Computed values

When Ga<sub>Pb</sub> in A15 Nb<sub>3</sub>Pb (Pm-3n, cubic) (1 in 8) is calculated with r2SCAN meta-GGA, the lattice constant a is 5.329 Å, the mean distance from the doped site to its 12 nearest neighbours is 2.879 Å and the change in volume per atom is -1.180 %.
When the (010) surface of Zn5S2Se2Te (Imm2) (8.0 Å film) is calculated with DFT (PBEsol), the surface energy is 0.39 J/m2.
We ran r2SCAN meta-GGA on NbWS4 (Pm) (remark: doubtful: it includes the strain energy of another functional's geometry) and found that its energy of formation is -1.05 eV/atom.
We ran DFT (PBEsol) on the (100) surface plane of cuprostibite (Cu<sub>2</sub>Sb) (7.9 Å film) and found that its work function is 4.76 eV.
When the (001) surface of Pt (Fm-3m) (9.9 Å film) is calculated with r2SCAN meta-GGA, the mean distance to the nearest neighbour is 2.756 Å, the distance between the film's outermost nuclei is 7.752 Å and the shortest distance between two atoms is 2.750 Å.
We ran r²SCAN+rVV10 on Al<sub>5</sub>N<sub>3</sub>As<sub>2</sub>(100) surface (I-4m2, tetragonal) (7.1 Å film) and found that its ionization energy is 3.94 eV.
We ran revPBE+D3(BJ) on the (11-20) surface of wurtzite CdTe (P63mc) (9.2 Å film) and found that its calculated smallest direct gap is 1.958 eV. Experimentally, CdTe (P63mc) has a band gap of 1.47 eV (film, UV-Vis absorption).
We ran HSE06@PBE on CdZrN<sub>2</sub>(10-10) surface (R-3m, rhombohedral) (3.8 Å film) and found that its ionization energy is 5.08 eV.
When In<sub>Al</sub><sup>0</sup> (site 1 of 2) in ordered Al<sub>0.75</sub>In<sub>0.25</sub> (I4/mmm, tetragonal) (36-atom cell, In-rich) is calculated with DFT (PBEsol) (remark: doubtful: it includes the strain energy of another functional's geometry), the defect formation energy is 0.22 eV.
When the (001) surface of GdSb (Fm-3m) (15.3 Å film) is calculated with DFT (PBE), the largest spin moment on one atom is 7.098 μB.
When Vac<sub>Cu</sub><sup>0</sup> in stannite-type Cu<sub>2</sub>ZnSnSe<sub>4</sub> (32-atom cell, from the pure elements) is calculated with DFT-LDA (remark: doubtful: it includes the strain energy of another functional's geometry), the defect formation energy is 0.78 eV.
We ran r2SCAN meta-GGA on ThOSe (P4/nmm, tetragonal) (remark: doubtful) and found that its static permittivity is 24.9.
We ran r2SCAN meta-GGA on wurtzite MgSe(11-20) surface (8.4 Å film) and found that its ionization energy is 6.67 eV.
We ran PET-OMat-S (machine-learned potential) on Ge<sub>2</sub>BiSb<sub>3</sub>Te<sub>2</sub>Se<sub>6</sub> (Cm, monoclinic) and found that its volume is 30.4 Å³/atom.
When V<sub>2</sub>ZnAl(110) surface (P4/mmm, tetragonal) (9.1 Å film) is calculated with PW91, the work function is 4.14 eV.
We ran DFT (PBE) on KSbO<sub>3</sub>(11-20) surface (R-3, rhombohedral) (8.2 Å film) and found that its electron affinity is 4.06 eV.
We ran DFT (PBEsol) on Se<sub>N</sub> (next to 3 Al and 1 Sc) in ordered Sc<sub>0.5</sub>Al<sub>0.5</sub>N (P3m1, trigonal) (1 in 18) and found that its lattice constant a is 3.352 Å, its lattice constant c is 5.265 Å, its mean distance from the doped site to its 4 nearest neighbours is 2.476 Å and its change in volume per atom is 4.412 %.
When the (11-20) surface of PbHCl (P63/mmc) (3.9 Å film) is calculated with DFT (PBEsol), the surface energy is 0.16 J/m2.
We ran DFT (PBE) on ordered Ta<sub>0.5</sub>Nb<sub>1.5</sub>O<sub>5</sub> (Pm, monoclinic) and found that its energy of mixing from Ta2O5 and Nb2O5 in the Pbam structure is 0.822 meV/atom.
We ran revTPSS on In substituting for Ti in HfTiO4 (Pmc21) (1 in 4) (remark: doubtful: it includes the strain energy of another functional's geometry) and found that its substitution energy is 6.62 eV.
When a neutral P-on-In antisite (site 6 of 6) in In2PAs (Pm) (24-atom cell, from the pure elements) is calculated with DFT (PBEsol), the defect formation energy is 1.86 eV.
When the (10-11) surface plane of akimotoite (MgSiO<sub>3</sub>) (R-3, rhombohedral) (15.6 Å film) is calculated with DFT (PBE) (remark: doubtful: it includes the strain energy of another functional's geometry), the surface energy is 1.58 J/m2.
We ran PET-OMat-S (machine-learned potential) on GaBNSb (R3m) and found that its volume is 15.6 Å³/atom.
We ran DFT (PBE) on a neutral P vacancy (site 6 of 6) in β-RuP4 (P-1) (30-atom cell, P-rich) and found that its defect formation energy is 3.37 eV.
We ran DFT (PBE) on body-centered cubic Au(110) surface (9.3 Å film) and found that its calculated band gap is 0.00 eV. Measurements on bulk Au (Fm-3m) find a band gap of 0 eV (a metal, no gap).
We ran DFT (PBE) on AlVO<sub>4</sub>(100) surface (I-4m2, tetragonal) (3.7 Å film) and found that its ionization energy is 7.76 eV.
We ran PBE+D3(BJ) on a neutral Ga-on-Al antisite (site 2 of 3) in GaAlN2 (P3m1) (48-atom cell, from the pure elements) (remark: doubtful: it includes the strain energy of another functional's geometry) and found that its defect formation energy is 1.85 eV.
When Al<sub>Zn</sub> in CuZnO<sub>2</sub> (P-4m2, tetragonal) (1 in 8) is calculated with r2SCAN meta-GGA, the density of states within about 0.4 eV of the Fermi level is 0.425 states/eV per atom, the spin polarisation near the Fermi level is -87.16 %, the net spin moment of the cell is 6.999 μB and the largest spin moment on one atom is 0.567 μB.
We ran rVV10 on a sheet of GeGa<sub>2</sub>Te<sub>4</sub> (R3m, rhombohedral) (1 layer) (remark: doubtful) and found that its work function is 4.91 eV.
When a sheet of MnBi<sub>2</sub>Te<sub>4</sub> (R-3m, rhombohedral) (2 layers) is calculated with PBE+U, the ionization energy is 4.59 eV.
When the (010) surface of NiCu2 (Immm) (7.2 Å film) is calculated with DFT (PBE), the work function is 4.69 eV.
We ran DFT (PBE) on AuCu<sub>2</sub>(11-20) surface (P-3m1, trigonal) (4.1 Å film) and found that its work function is 4.78 eV.